Computed values

double perovskite MoFeCa2O6 | r2SCAN+U | highest magnetic moment on any atom 3.95 μ_B | μ_0M_s 0.40 T | energetic preference for ferromagnetism over the lowest-lying alternative ordering -79.6 meV per magnetic atom [experimental value: ordered moment 4 μB (for Fe, neutron diffraction), saturation moment per atom 0.36 μB (B-site ordered monoclinic double perovskite, ceramic, 5 K, SQUID magnetometry)]
MgZrO3 (R3c) | HSE06 | calculated direct band gap 6.53 eV | mass per unit volume 4.75 g/cm³ | energy above the convex hull of competing phases 42 meV atom⁻¹
WNa3KO5 (C2/m) | an optimally tuned hybrid (PBE-based, with a spin-orbit correction) | calculated lowest direct band gap minus fundamental band gap from the optimally tuned hybrid 0.02 eV
NiLa2S (Cmcm) | r2SCAN+rVV10 | mass per unit volume 6.27 g/cm³ | energy above the convex hull of competing phases 52 meV atom⁻¹ | cohesive energy of the solid 5.42 eV/atom | DOS at E_F 0.70 per eV per atom